First-principles data

- La2S2Te (I4/mmm), under 2 GPa pressure: PBEsol (remark: doubtful) average ε_∞ 9.910, long-wavelength index of refraction (isotropic average) 3.148
- Ga2SeS (R3m), +1.12% shear deformation between [1-100] and [0001]: PBE+D3(BJ) (remark: doubtful) average ε_∞ 7.263, long-wavelength index of refraction (isotropic average) 2.695 [observed: unstrained Ga2SeS (alloy, P63/mmc): electronic permittivity 6.21 (single-oscillator fit of optical refractive index)]